Computed values

Q: What does optB88-vdW+U give for ZnIn2S2Se2 [P1]?
A: The conduction-band effective mass is 0.15 m0.

Task: estimate the GGA-PBEsol result for Cs3Au2I [Immm] (remark: without LO-TO splitting).
Answer: highest Γ-point phonon frequency 85 cm⁻¹

Task: estimate the r²SCAN result for ScZrAl4 [F-43m] (constrained to the ScZrGa4 lattice).
Answer: average distance from each atom to its closest neighbor 2.776 Å and mean Al-site bond distance (CN = 6) 2.626 Å

Q: What does PET-OMat-S (machine-learned potential) give for moissanite-6H (SiC) (biaxially strained by +1.6% in the (0001) plane)?
A: The atomic volume is 10.8 Å³/atom.
In experiments on unstrained SiC (6-layer polytype, P63mc), the volume is 10.36 Å³/atom (diffraction).

Task: estimate the rSCAN result for PdAg [Pm-3m].
Answer: computed band gap Eg 0.00 eV

Task: estimate the HSE12s result for Ta2NbSn3Se6 [P-62m] (remark: doubtful: the k-mesh, or the interpolation on it, may be too coarse).
Answer: average DOS within approximately ±0.4 eV of the Fermi level 0.350 states/eV per atom

Q: What does r²SCAN give for beta-MoSi2 [P6222]?
A: The atomic volume is 13.3 Å³/atom.
Experimentally, MoSi2 (I4/mmm) has a volume of 13.42 Å³/atom (diffraction).

Task: estimate the r²SCAN0+SOC result for Cs2CdCl2Br2 [I4/mmm].
Answer: atomic volume 35.7 Å³/atom